DFT results

orthorhombic Pb$_{2}$ZrTiO$_{6}$ (Pmm2) was studied in PBE0, where its calculated minimum direct energy gap equals 4.426 eV.
Ti4Hf4CN7 (Amm2) (at 5 GPa) was studied in DFT-PBEsol, where its electronic DOS in a window of about ±0.4 eV centered on the Fermi energy equals 0.324 states/eV per atom.
Within RPBE, orthorhombic CdSbSnI (Pmmn) is found to have an electronic DOS in a window of about ±0.2 eV centered on the Fermi energy of 0.376 states/eV per atom.
trigonal InTlBi$_{2}$ (P3m1) (6 GPa) was studied in DFT-PBEsol, where its dilatation ΔV/V equals -12.28 %.
Within HSE06@PBE, monoclinic WMo$_{3}$S$_{5}$Se$_{3}$ (Cm) (biaxial ε$_{∥}$ = +1.5%, (100) plane) is found to have a calculated minimum direct energy gap of 1.921 eV.
A sheet of GeBiSbTe4 was studied in WC (remark: doubtful), where its electron affinity χ equals 4.3 eV.
tetragonal ordered MnSn$_{1.5}$Ge$_{0.5}$ (I4$_{1}$/amd) was studied in DFT-PBE, where its magnetization M equals 1.2 μB per atom.
Within DFT-r2SCAN, trigonal PbZnS$_{2}$ (P3m1) is found to have a volume per atom of 26 Å³/atom.
Co8SiGe3 (P-6m2) (at 2.5 GPa) was studied in DFT-r2SCAN, where its electronic DOS in a window of about ±0.4 eV centered on the Fermi energy equals 0.974 states/eV per atom.
CoNi3Si4 (R3) was studied in DFT-r2SCAN, where its electronic DOS in a window of about ±0.2 eV centered on the Fermi energy equals 0.236 states/eV per atom.
Within DFT (LDA), trigonal Ga$_{6}$P$_{2}$As$_{3}$Sb (P3m1) is found to have an electronic DOS in a window of about ±0.4 eV centered on the Fermi energy of 0.424 states/eV per atom.
trigonal TiSiC$_{2}$ (P3m1) was studied in SevenNet-l3i5 (machine-learned potential), where its isotropic shear modulus μ (Hill approximation) equals 45.50 GPa, its modulus of elasticity (Hill average) equals 124.5 GPa, its second-order elastic constant C$_{11}$ equals 281.1 GPa, its second-order elastic constant C$_{12}$ equals 113.3 GPa, its second-order elastic constant C$_{13}$ equals 102.1 GPa and its second-order elastic constant C$_{33}$ equals 227.6 GPa.
Within DFT-r2SCAN, PbTiO3 (Pm-3m) (on the lattice of PbSnO3) is found to have a calculated minimum direct energy gap of 2.005 eV.
trigonal Pt$_{2}$Al$_{3}$ (P$\bar{3}$m1) (biaxial ε$_{∥}$ = -1.6%, (0001) plane) was studied in MEAM (force field), where its lowest zone-center optical phonon frequency (negative if imaginary) equals 136.8 cm⁻¹.
orthorhombic TaMn$_{3}$Zn$_{4}$ (Cmmm) (biaxial ε$_{∥}$ = -1.5%, (100) plane) was studied in DFT-PBEsol, where its electronic DOS in a window of about ±0.2 eV centered on the Fermi energy equals 0.667 states/eV per atom, its spin polarisation near the Fermi level equals -12.10 %, its maximum local spin moment equals 2.889 μ_B, its strain energy equals 1.971 meV per atom and its average in-plane stress (σ$_{xx}$ + σ$_{yy}$)/2 (tensile > 0) equals -1.567 GPa.
orthorhombic MoVS$_{3}$Te (Pmn2$_{1}$) was studied in optB88-vdW (remark: doubtful), where its electronic DOS in a window of about ±0.4 eV centered on the Fermi energy equals 0.510 states/eV per atom.
As measured, TiO2 (anatase, I41/amd) has a hole mass of 0.8 m_e (298 K). cubic TiO$_{2}$ (Fd$\bar{3}$m) was studied in GLLB-SC (remark: doubtful), where its reciprocal of the direction-averaged inverse hole effective mass equals 1.835 mₑ.
hexagonal Na$_{6}$AsBi (P$\bar{6}$m2) was studied in DFT-PBE, where its B$_{0}$ equals 20 GPa.
Within PBE0@PBE, tetragonal ZrSn$_{3}$O$_{8}$ (I$\bar{4}$2m) is found to have a calculated minimum direct energy gap of 4.319 eV.
Within SevenNet-l3i5 (machine-learned potential), rhombohedral Zn$_{2}$SnGeO$_{6}$ (R3) (biaxial ε$_{∥}$ = +0.75%, (0001) plane) is found to have a volume per atom of 11 Å³/atom.
Within RPBE, trigonal ordered Sc$_{0.5}$In$_{0.5}$N (P3m1) is found to have a calculated minimum direct energy gap of 1.363 eV.
Within DFT-PBEsol, trigonal ordered Sn$_{0.25}$Ge$_{0.75}$ (P$\bar{3}$m1) (biaxial ε$_{∥}$ = -0.8%, (0001) plane) is found to have a volume per atom of 25 Å³/atom.
Experiment gives unstrained SiO2 (P6222) a volume of 13.23 Å³/atom (diffraction). hexagonal SiO$_{2}$ (P6$_{2}$22) (-0.5% uniaxial strain parallel to [0001]) was studied in PBE+D3, where its volume per atom equals 14 Å³/atom.
Within DFT-r2SCAN, orthorhombic HfTiFe$_{2}$H$_{2}$ (Amm2) (remark: doubtful) is found to have an electronic DOS in a window of about ±0.2 eV centered on the Fermi energy of 0.564 states/eV per atom, a spin polarisation near the Fermi level of -38.74 % and a maximum local spin moment of 1.800 μ_B.
rhombohedral LaGaB$_{2}$O$_{6}$ (R3) was studied in MACE-MPA-0+D3(BJ) (machine-learned potential), where its volume per atom equals 12 Å³/atom.
cubic HfNiGe (F$\bar{4}$3m) (biaxial ε$_{∥}$ = +2%, (001) plane) was studied in DFT-PBEsol, where its calculated minimum direct energy gap equals 1.112 eV.
Within DFT-PBEsol, CSi3 (P3m1) (+2.4% uniaxial strain along [0001], other dimensions held) is found to have a mean nearest-neighbor separation of 2.038 Å, a shortest Si–X distance (X in the first shell) of 1.934 Å and a longest center-to-vertex distance in the Si coordination polyhedron of 2.394 Å.
monoclinic Pb$_{8}$SSe$_{5}$Te$_{2}$ (Pm) was studied in rev-vdW-DF2, where its E$_{f}$ equals -0.5 eV/atom.
tetragonal AlNbO$_{4}$ (P$\bar{4}$m2) was studied in MACE-MPA-0 (machine-learned potential), where its second-order elastic constant C$_{11}$ equals 331.9 GPa, its second-order elastic constant C$_{12}$ equals 256.9 GPa, its second-order elastic constant C$_{13}$ equals 78.19 GPa, its second-order elastic constant C$_{33}$ equals 265.1 GPa and its second-order elastic constant C$_{44}$ equals -424.1 GPa.
hexagonal Co$_{4}$GeTi (P$\bar{6}$m2) (5 GPa) was studied in DFT (LDA), where its electronic DOS in a window of about ±0.2 eV centered on the Fermi energy equals 1.061 states/eV per atom.
Within DFT-PBE, trigonal CdMgSSe (P3m1) (remark: without LO-TO splitting) is found to have a maximum zone-center phonon frequency (no LO-TO splitting) of 349 cm⁻¹.
trigonal Hf$_{3}$TiS$_{3}$Se$_{5}$ (P3m1) was studied in vdW-DF-C09, where its volume per atom equals 23 Å³/atom.